Calculated properties

According to PBEsol, Ba3SrNi2Bi2O12 (P-4m2) has a density of states within about 0.4 eV of the Fermi level of 0.588 states/eV per atom.
According to BEEF-vdW, Ga₅AlN₃As₃ (P3m1) (-2.4% biaxial strain in the (0001) plane) has a density of states within about 0.4 eV of the Fermi level of 0.131 states/eV per atom.
According to r2SCAN, Ca₃Au₂Zn₂Sb₄ (P-3m1) has a density of states within about 0.4 eV of the Fermi level of 0.110 states/eV per atom.
At the PET-OMat-S (machine-learned potential) level, CuZrP₂ (P4/nmm) shows a bulk modulus of 135 GPa.
According to MACE-MPA-0 (machine-learned potential), AgCu (R-3m) (+1.5% uniaxial strain along [0001], other dimensions held) has an energy relative to the unstrained cell of 1.718 meV/atom and a uniaxial stress, positive in tension of 2.348 GPa.
According to r2SCAN, ScRh₂CoB (P4/mmm) has a volume of 13.1 Å³/atom.
According to revTPSS, CoSi₂ (C2/m) (remark: doubtful: it includes the strain energy of another functional's geometry) has an energy of formation of -0.46 eV/atom. Experimentally, CoSi2 (Fm-3m) has a formation enthalpy of -0.356 eV/atom (298 K).
At the PBEsol+DMFT level, Mn₃Co₄Al (Cmmm) (+0.75% biaxial strain in the (001) plane) shows a largest lasting moment of a d shell in the paramagnet of 3.178 μB and a largest instantaneous moment of a d shell of 3.417 μB.
According to HSE06, GeO₂ (P2₁) has a calculated smallest direct gap of 5.437 eV. Experiment gives GeO2 (rutile, P42/mnm) a band gap of 4.68 eV (10 K, optical absorption).
At the HSE06 level, CsRb₂Au₃Sb₂ (R-3m) shows a calculated band gap of 1.68 eV.
According to HSE06, double perovskite Sr2AlTaO6 (Fm-3m) (remark: doubtful) has a hole mass (harmonic mean over directions) of 1.095 m_e.
According to HISS, HfZrB4 (P6/mmm) has a volume of 9.9 Å³/atom.
According to MACE-MPA-0 (machine-learned potential), rhombohedral LaCuO₃ (+1% biaxial strain in the (0001) plane) has a volume of 12.0 Å³/atom. Experiment gives unstrained LaCuO3 (R-3c) a volume of 11.54 Å³/atom (diffraction).
According to PET-OMat-S (machine-learned potential), Mn₂Al₃Ga₃ (C222) (-1.2% biaxial strain in the (001) plane) has an energy relative to the unstrained cell of 3.005 meV/atom and a mean in-plane stress, positive in tension of -2.727 GPa.
At the r2SCAN+D3(BJ)-ATM level, Hf₂VTe₆ (C2/m) shows a net moment of 0.19 μB/atom.
At the PBEsol level, Ba2Ga3Ge (Imm2) (on the lattice of Ba2Si3Ge) shows a mean distance to the nearest neighbour of 2.751 Å and a mean distance from the Ga site to its 3 nearest neighbours of 2.427 Å.
According to PBEsol, TlMgSbBr6 (P-31m) (remark: doubtful: it relaxed to a cell whose proportions differ from the given one's by over 8%) has a hole mass (harmonic mean over directions) of 1.479 m_e, a shear modulus (Hill average) of 3.75 GPa, a Young's modulus (Hill average) of 9.92 GPa, a highest zone-centre vibration of the computed cell of 278.7 cm⁻¹, an energy relative to the P312 order of 33.30 meV/atom and a Poisson's ratio (Hill average) of 0.322.
At the PBEsol level, Mn₅PtNi₂ (I4/mmm) (remark: doubtful) shows a density of states within about 0.2 eV of the Fermi level of 1.137 states/eV per atom, a spin polarisation near the Fermi level of 21.95 % and a largest spin moment on one atom of 2.503 μB.
At the PBEsol level, YIrSi₃ (I4mm) shows a density of states within about 0.2 eV of the Fermi level of 0.292 states/eV per atom.
According to vdW-DF-C09, C₆H₁₄AuN₄O₁₂ (P-1) has a density of states within about 0.4 eV of the Fermi level of 0.076 states/eV per atom.
According to r2SCAN, Sc₃CuSnSe₇ (P6₃) has a volume of 22.4 Å³/atom.
According to SCAN+rVV10, wurtzite CdTe has a mean electron mass of 0.08 m_e. Measurements on CdTe (F-43m) find an electron mass of 0.096 m_e.
At the PBEsol level, CuMg2GaTe4 (I-42m) shows an energy of formation of -0.49 eV/atom.
According to PBEsol, SrLaCu₂Ga₁₂ (I4/mmm) has a volume of 18.4 Å³/atom.
At the MACE-MPA-0 (machine-learned potential) level, Pt₂Ir₃Al₅ (P4/mmm) shows a lowest optical phonon at the zone centre (negative if imaginary) of 38.44 cm⁻¹.
According to HSE06, PbCdSTe (R3m) (-3% biaxial strain in the (0001) plane) has a volume of 26.2 Å³/atom.
According to PBEsol, Co₄Al₃Ni₃ (P3m1) has a net moment of 0.69 μB/atom.
At the HSE06 level, PtPdGe₂ (Pmn2₁) (-0.75% biaxial strain in the (001) plane) shows a volume of 16.0 Å³/atom.
At the rSCAN level, Kr (Fm-3m) (at 6 GPa) (remark: doubtful) shows a hole mass (harmonic mean over directions) of 1.069 m_e.
At the HSE06 level, Sc₂PdGa₂ (P4/mbm) shows an elastic constant C33 of 143.9 GPa, an elastic constant C44 of 73.35 GPa and a Poisson's ratio (Hill average) of 0.288.
At the r2SCAN level, ScRhAuSn (I-4m2) shows a density of 10.74 g/cm³, a mean distance to the nearest neighbour of 2.870 Å, a lattice constant a of 4.438 Å and a mean distance from the Au site to its 12 nearest neighbours of 2.959 Å.
At the PBEsol level, BaScGeF (P4/nmm) (on the lattice of BaAlGeF) shows a calculated band gap of 0.00 eV.